[HSE06 hybrid DFT] TaSi₂C₃ (No. 156), [0001] axis strained uniaxially by +1%: calculated band gap = 0.00 eV
[r2SCAN meta-GGA] Y₃Ru₂Au (No. 123), [100] axis strained uniaxially by -1.5%: volume = 20.6 Å³/atom
[PBEsol+D3(BJ)] CaZn₂GaAl (No. 119): density of states within about 0.2 eV of the Fermi level = 0.334 states/eV per atom
[HSE03] BaPd (No. 194): calculated band gap = 0.00 eV
[PET-OMAD-S (machine-learned potential)] ordered In₀.₇₅Ga₀.₂₅As₀.₂₅P₀.₂₅Sb₀.₅ (No. 8), (001) plane strained biaxially by -0.5% (remark: without LO-TO splitting): highest zone-center phonon = 329 cm-1
[r2SCAN meta-GGA] InB2N2P (I-4m2): formation energy = -0.09 eV/atom
[r2SCAN meta-GGA] PtNi₂Co₃ (No. 123), fixed PtNi₂Al₃ cell: magnetic moment = 1.32 μB/atom
[HSE12s] ordered Hg₀.₅Zn₀.₅Se (No. 160): calculated band gap = 0.71 eV
[GW (G0W0@r2SCAN)] ordered Mg₀.₂₅Cd₀.₂₅Zn₀.₅Te₀.₇₅S₀.₂₅ (No. 8): calculated band gap = 2.21 eV
[PET-OMat-S+D3(BJ) (machine-learned potential)] MgCdZnTe₂Se (No. 5): formation energy = -0.59 eV/atom
[DFT (PBEsol)] ordered Fe₂As₀.₅P₀.₅ (No. 74) (remark: not the ground state): density of states within about 0.4 eV of the Fermi level = 1.017 states/eV per atom, spin polarisation near the Fermi level = -46.59 %, highest zone-centre vibration of the computed cell = 444.5 cm⁻¹, largest spin moment on one atom = 1.847 μB
[DFT (PBEsol)] BaO₃ (No. 41), at 5 GPa: volume = 15.1 Å³/atom
[HSE06 hybrid DFT] CuAuCdGeS₃Te (No. 1), at 2 GPa: lattice constant a = 5.740 Å, lattice constant c = 6.768 Å, density = 6.162 g/cm³, mean distance to the nearest neighbour = 2.348 Å, shortest distance from Cu to its first shell of neighbours = 2.288 Å, longest distance from Cu to its first shell of neighbours = 2.601 Å
[HSE06 hybrid DFT] NiSnF6 (R-3): volume = 14.0 Å³/atom [lab value: volume = 13.18 Å³/atom (diffraction)]
[r2SCAN meta-GGA] BaYAgS2Se (Cmcm): lowest optical phonon at the zone centre (negative if imaginary) = 35.46 cm⁻¹
[SevenNet-l3i5 (machine-learned potential)] ZnGeIn₄O₈ (No. 160): volume = 13.8 Å³/atom
[DFT (PBEsol)] Cs₂Sr₂PBi (No. 99), +3% equibiaxial strain in (100), other strain components zero: energy relative to the unstrained cell = 9.134 meV/atom, mean in-plane stress, positive in tension = 1.057 GPa
[DFT (PBEsol)] CaVZnF6 (P312), +3.6% biaxial strain in the (0001) plane (remark: without LO-TO splitting): highest zone-center phonon = 427 cm-1
[r2SCAN meta-GGA] VMoSi₂ (No. 25): formation energy = -0.25 eV/atom
[DFT (PBEsol)] L21 Co₂MnGa, [110] axis strained uniaxially by +0.8% (remark: without LO-TO splitting): highest zone-center phonon = 272 cm-1 [lab value: Co2MnGa (Fm-3m): highest zone-centre phonon = 260 cm⁻¹ (film, room-temperature infrared reflectance and transmittance)]
[DFT (PBEsol)] Pb₃SnSe₄ (No. 166), (0001) plane strained biaxially by -3%: energy relative to the unstrained cell = 12.06 meV/atom, mean in-plane stress, positive in tension = -2.329 GPa
[HSE12] CdCN₂ (No. 12): calculated band gap = 3.96 eV
[DFT-LDA] V₂PtC (No. 160) (remark: doubtful: it includes the strain energy of another functional's geometry): formation energy = -0.58 eV/atom
[MACE-MPA-0 (machine-learned potential)] SbAlPAs (No. 9): shear modulus (Hill average) = 17.94 GPa, Young's modulus (Hill average) = 46.89 GPa, Poisson's ratio (Hill average) = 0.307, longitudinal speed of sound in a polycrystal = 3.802 km/s, transverse speed of sound in a polycrystal = 2.008 km/s, elastic Debye temperature = 232.5 K